Simulation summary

Calculations on chalcopyrite AgInSe2 in I-42d, #122 (uniaxially strained by -4.5% along [110], zero transverse strain) with r²SCAN+D4 yield an E_strain of 13.67 meV/atom and a uniaxial normal stress (compression negative) of -3.525 GPa.
Calculations on Ag1 Rh1 Ru4 in P-6m2, #187 with HSE06 yield a D(E) averaged from about 0.2 eV below to about 0.2 eV above EF of 0.841 states/eV per atom.
In the lab, unstrained Sc2O3 (Ia-3) shows a volume of 11.80 Å³/atom (diffraction). With PET-OMAD-S (machine-learned potential), we obtain for monoclinic Sc2O3 (uniaxially strained by -1.5% along [001]) a mean atomic volume of 11 Å³ per atom.
With WC, we obtain for AuAlS2 in P63/mmc an average electron effective mass of 0.30 m₀.
With GGA-PBEsol, we obtain for O1 S5 Sr1 Ta2 in Cm, #8 (uniaxially strained by -1% along [001]) a lowest optical-branch frequency at the BZ center (negative for an imaginary mode) of -38.87 cm^-1.
With HSE06, we obtain for Pt8 Zr1 in I4/mmm, #139 a mean atomic volume of 16 Å³ per atom.
Calculations on W4CuAgAl6 in C2/m with HSE06 (remark: without LO-TO splitting) yield a highest phonon wavenumber at q = 0 (without LO–TO splitting) of 386 cm^-1.
With SevenNet-l3i5 (machine-learned potential), we obtain for Mg1 O6 Se1 Sn1 in P312, #149 an elastic constant C44 of 33.93 GPa, a Poisson's ratio νH in the Hill approximation of 0.305, a polycrystalline longitudinal elastic wave velocity vl of 5.918 km s⁻¹, a speed of sound (shear waves, polycrystal) of 3.135 km s⁻¹ and a Debye temperature (elastic) of 460.7 K.